Calculated properties

At the rev-vdW-DF2 level, Tl2Sc2As2O (I4/mmm) shows a V/N of 22.6 Å3/atom.
When CdGa2Te4 (I-4) is measured, the volume is 31.32 Å³/atom (diffraction). At the PET-MAD-S 1.6 (machine-learned potential) level, CdGa<sub>2</sub>Te<sub>4</sub> (P-42m, #111) shows a V/N of 32.7 Å3/atom.
According to r2SCAN meta-GGA, K<sub>4</sub>NiPdS<sub>4</sub> (C2/m, #12) (-1.2% equibiaxial strain in (001)) has a V/N of 23.1 Å3/atom.
At the SevenNet-l3i5 (machine-learned potential) level, MgCu2-type YNi<sub>2</sub> shows a softest optical mode frequency at q = 0 (negative if unstable) of 113.1 cm-1.
At the HSE12+SOC level, Ca<sub>2</sub>MgHg<sub>4</sub>Ga<sub>3</sub> (P-4m2, #115) (at the lattice parameters of Ca<sub>2</sub>MgAu<sub>4</sub>Ga<sub>3</sub>) shows a calculated band-gap energy of 0.00 eV.
At the GGA-PBEsol level, LiVRhTl (F-43m, #216) shows a C<sub>44</sub> of 49.50 GPa, an isotropic Poisson ratio (VRH) of 0.379, an aggregate compressional wave velocity V<sub>P</sub> of 4.329 km/s, a shear sound speed (polycrystalline) of 1.914 km/s and a Debye temperature derived from elastic moduli of 261.2 K.
At the r2SCAN+D4 level, C2H7N3O2 (P-1) (at 1 GPa) shows an average electron effective mass of 3.02 mₑ.
At the AM05 level, In<sub>3</sub>Al<sub>2</sub>B<sub>2</sub>N<sub>7</sub> (I4mm, #107) (pressure: 9 GPa) shows a N(E) within ~0.4 eV of E<sub>F</sub> of 0.096 states/eV per atom.